Computed values

[vdW-DF3-opt2] In8NAs4Sb3 (R3m): computed bandgap = 0.00 eV
[PBEsol] PtPd2Y3Li3Si3 (Cm), Imm2 ordered phase: atomic volume = 16.2 Å³/atom
[PBEsol] GaRbAsH (P63mc) (remark: without LO-TO splitting): highest Γ-point phonon frequency = 1658 1/cm
[PBEsol] Au5Mn (C2/m): atomic volume = 16.6 Å³/atom
[LDA] BiLa4Mg4As3O2 (Amm2): density of states within about 0.4 eV of the Fermi energy = 0.449 states/eV per atom
[PBEsol] Ta2BaS6 (C2/m): E_f = -1.14 eV atom⁻¹
[PBEsol] NbLaPb2O6 (C2/m): atomic volume = 15.3 Å³/atom
[EAM (force field)] CuPd2Ta (I4/mmm) (remark: doubtful: it relaxed to a cell whose proportions differ from the given one's by over 8%): single-crystal elastic constant C11 = 237.1 GPa, single-crystal elastic constant C12 = 244.5 GPa, single-crystal elastic constant C13 = 161.3 GPa, single-crystal elastic constant C33 = 233.3 GPa, single-crystal elastic constant C44 = 58.82 GPa
[PBEsol] CuCoRu2W4 (Amm2), under uniaxial strain of +2% in the [001] direction: atomic volume = 14.0 Å³/atom
[rev-vdW-DF2] Zn2PbCaO2S2 (P3m1): Debye temperature from elastic constants = 304.8 K
[HSE06] Sn3Re2Te10 (P-3m1): computed bandgap = 0.00 eV
[PET-OMat-S (machine-learned potential)] BaNbO3 (Pm-3m), at 12 GPa: bulk modulus B0 = 215 GPa
[rMGGAC] MoReGaC (P-3m1): density of states within about 0.2 eV of the Fermi energy = 0.874 states/eV per atom
[PBEsol] CuGe2O5 (P-1): largest local spin magnetic moment μ_spin = 0.614 μB
[r²SCAN+D3(BJ)] C2H9N11O8 (C2/c) (remark: without LO-TO splitting): highest Γ-point phonon frequency = 3608 1/cm
[AM05] ordered In0.5Ga0.5P (P3m1): me* = 0.09 m₀ [experimental value: In0.5Ga0.5P (alloy, F-43m): electron mass 0.092 m_e (film, optically detected cyclotron resonance)]